We ran DFT (PBE) on orthorhombic ordered HfSn₀.₅Ge₀.₅O₄ (Immm) and found that its mean electronic relative permittivity is 4.621 and its long-wavelength refractive index (mean over directions) is 2.150.

We ran DFT (PBE) on monoclinic ordered Zn₀.₂₅Cd₀.₇₅S₀.₅Se₀.₅ (Pm) (remark: doubtful) and found that its mean electronic relative permittivity is 7.560 and its long-wavelength refractive index (mean over directions) is 2.749.

When orthorhombic ordered Cs₀.₅Rb₀.₅O (Imm2) is calculated with DFT (PBEsol), the mean electronic relative permittivity is 3.039 and the long-wavelength refractive index (mean over directions) is 1.743.

When CsRbPtCl3Br3 (R3m) is calculated with r2SCAN+D3(BJ), the mean electronic relative permittivity is 3.112.

When rhombohedral ordered Zn₀.₅Cd₀.₅SnO₃ (R3) is calculated with DFT (PBE) (remark: doubtful), the mean electronic relative permittivity is 5.019 and the long-wavelength refractive index (mean over directions) is 2.240.

In the lab, YVO4 (I41/amd) shows a size of the birefringence of 0.2225 (single crystal, at 633 nm, 298 K). In the lab, YVO4 (tetragonal, I41/amd) shows a refractive index of 2.1 (single crystal, average index). When scheelite-type yttrium vanadate (I4₁/a) is calculated with DFT (PBEsol), the mean electronic relative permittivity is 5.101, the long-wavelength refractive index (mean over directions) is 2.259 and the birefringence (extraordinary less ordinary index) is -0.101.

When CdS0.5Se0.5 (alloy, P63mc) is measured, the refractive index is 2.35 (film, transmission). We ran DFT (PBE) on monoclinic ordered CdS₀.₅Se₀.₅ (Cm) (remark: doubtful) and found that its mean electronic relative permittivity is 7.021 and its long-wavelength refractive index (mean over directions) is 2.650.

We ran r2SCAN+D3(BJ) on cubic potassium tetrathioantimonate (K₃SbS₄) (I4̄3m) and found that its mean electronic relative permittivity is 3.682, its long-wavelength refractive index (mean over directions) is 1.919 and its birefringence (extraordinary less ordinary index) is 0.000.